## rhombohedral BiSbSeTe2 in R3m, As dopant on a Se site, 1 of 7 replaced
r2SCAN+D4 results
theoretical width of the largest electronic gap close to E_F: 0.220 eV
theoretical energy separation between the highest filled and lowest empty states: 0.000 eV

## cubic VZn3 in Pm-3m, (111)-oriented surface, film thickness 8.7 Å
WC results
remark: doubtful: it includes the strain energy of another functional's geometry
surface energy per unit area: 1.94 J m-2

## rhombohedral KAsF6 (potassium hexafluoroarsenate(V)) in R-3, (11-20)-oriented surface, film thickness 7.4 Å
HSE06@PBE results
EA: 3.32 eV

## FeCo3 in C2/c
AM05 results
remark: doubtful: it includes the strain energy of another functional's geometry
ΔH_f: 0.03 eV per atom

## β-Ga2O3 in C2/m, (100) surface, 6.1 Å film
PW91 results
remark: doubtful: it includes the strain energy of another functional's geometry
surface energy per unit area: 0.52 J m-2

## zinc-blende boron monophosphide in F-43m
DFT-LDA results
a: 4.493 Å
density ρ: 3.059 g/cm3
average distance from each atom to its closest neighbor: 1.946 Å
avg. distance from B to its 4 NNs: 1.946 Å
experiment: a = 4.538 Å (zincblende, 298 K), density = 2.97 g/cm³ (cubic)

## monoclinic GeSiTaTi in Cm, (010)-oriented surface, film thickness 5.3 Å
DFT (PBE) results
average distance from each atom to its closest neighbor: 2.515 Å
vertical distance between the film's topmost and bottommost nuclei: 4.017 Å
shortest nearest-neighbor distance: 2.440 Å

## MnS2 in Pa-3
DFT (PBE) results
volume per atom: 14.0 Å³/atom

## vacancy-ordered double perovskite cesium titanium(IV) chloride
HSE06 hybrid DFT results
theoretical energy band gap: 3.62 eV
experiment: Cs2TiCl6 (Fm-3m): optical gap = 2.54 eV (film, optical absorption onset)

## monoclinic Al3As4B2GaP2 in Cm
PET-OMat-S (machine-learned potential) results
isotropic aggregate V_P: 6.287 km/s
polycrystalline transverse sound velocity: 3.612 km/s
Debye temperature derived from elastic moduli: 446.7 K

## monoclinic BiLi2S4Sc in C2/m, (010)-oriented surface, film thickness 3.8 Å
DFT (PBE) results
surface energy per unit area: 0.36 J m-2

## LiTa2S4, neutral S vacancy (6-fold site) in a sheet, 28-atom cell, from the pure elements
DFT (PBEsol) results
defect formation energy: 3.91 eV

## HfZrSi2, (100) film, about 11 Å thick (on the ordered crystal's own axes)
r2SCAN meta-GGA results
vacuum work function: 3.58 eV

## orthorhombic BiLiSeTe in Pmn21, (100)-oriented surface, film thickness 4.4 Å
DFT (PBEsol) results
average distance from each atom to its closest neighbor: 2.751 Å
vertical distance between the film's topmost and bottommost nuclei: 3.788 Å
shortest nearest-neighbor distance: 2.541 Å

## hexagonal Ga4LiY in P-6m2, Hf dopant on an Y site, Hf doping level: 25%
r2SCAN meta-GGA results
a: 4.282 Å
c-axis length: 6.811 Å
mean distance between the dopant and its 14 nearest neighbours: 3.093 Å
relative variation of the volume per atom: -1.811 %

## rhombohedral AgAlTe2 (silver aluminum ditelluride) in R-3m, Sb dopant on a Te site, 1 of 14 replaced
r2SCAN meta-GGA results
remark: doubtful: it includes the strain energy of another functional's geometry
substitutional energy: 1.14 eV

## Ga3InS4, two-dimensional (2D) nanosheet
DFT (PBEsol) results
average distance from each atom to its closest neighbor: 2.350 Å
vertical height h between the lowest and highest atoms: 4.890 Å
a: 3.628 Å
lattice constant b: 6.301 Å
avg. distance from Ga to its 4 NNs: 2.382 Å
avg. distance from In to its 4 NNs: 2.512 Å

## rhombohedral NbSSe in R3m, two-dimensional (2D) nanosheet, layer count 4
DFT (PBE) results
remark: doubtful
vacuum work function: 5.64 eV

## orthorhombic HfO4Sn in Cmmm, (100)-oriented surface, film thickness 6.7 Å
r2SCAN meta-GGA results
EA: 5.67 eV

## CSi3, (11-20) slab, ca. 8 Å thick, outermost silicon exchanged for germanium
DFT-LDA results
vacuum work function: 4.63 eV

## beta-zirconium chloronitride
DFT-LDA results
theoretical width of the largest electronic gap close to E_F: 1.706 eV
theoretical energy separation between the highest filled and lowest empty states: 1.706 eV
experiment: band gap = 3.0 eV

## wurtzite GaP in P63mc, (11-20) surface, 15.3 Å film
HSE06@PBE results
ionization energy: 5.70 eV
experiment: GaP (F-43m): ionisation energy = 6 eV (approximate)

## cubic CaCl2 (calcium dichloride) in Fm-3m, neutral Ca vacancy, 24 atoms/cell
DFT (PBEsol) results
cell spin magnetic moment: 0.086 μ_B
maximum local spin moment: 0.006 μ_B

## orthorhombic Al3N2P in Cmc21, (110)-oriented surface, film thickness 10.1 Å
HSE06 hybrid DFT results
ionization energy: 6.20 eV

## rhombohedral Pb4Se5Sn in R-3m
SevenNet-l3i5 (machine-learned potential) results
ΔH_f: -0.54 eV per atom

## trigonal STeZn2 in P3m1, neutral Te vacancy (site 3 of 3), 36-atom cell, chemical potentials of the pure elements
PET-OMat-S (machine-learned potential) results
defect formation energy: 2.58 eV

## tetragonal AsCu2 in P4/nmm, (100)-oriented surface, film thickness 7.5 Å
r2SCAN meta-GGA results
vacuum work function: 4.94 eV

## orthorhombic BaCdNa2Sb2 in Pmc21
DFT (PBEsol) results
Debye temperature derived from elastic moduli: 178.9 K

## tetragonal CaF6Rb2Zn in P4/mmm, neutral F vacancy (next to 1 Zn), 30 atoms/cell
PBEsol+D3 results
remark: doubtful
cell spin magnetic moment: 0.000 μ_B
maximum local spin moment: 0.000 μ_B

## trigonal S3SeW2 in P3m1
r2SCAN+D3(BJ) results
a: 3.200 Å
c-axis length: 25.12 Å

## ScAlN2 in R-3m, (11-20) surface, 7.6 Å film
DFT (PBEsol) results
ionization energy: 3.72 eV

## trigonal C2CrMo3N2 in P-3m1, (11-20)-oriented surface, film thickness 4.2 Å
DFT (PBEsol) results
DOS within ~0.2 eV of E_F: 0.726 states/eV per atom
degree of spin polarisation around E_F: 4.45 %
maximum local spin moment: 0.424 μ_B